Formula; Space group; Theory; Remark; Highest-frequency Γ mode without LO–TO splitting [cm^-1]; measured
MgSiO3; Ibam, #72; MACE-MPA-0 (machine-learned potential); without LO-TO splitting; 1074; MgSiO3 (R-3): highest zone-centre phonon 802 cm⁻¹ (powder, 293 K, Raman spectroscopy)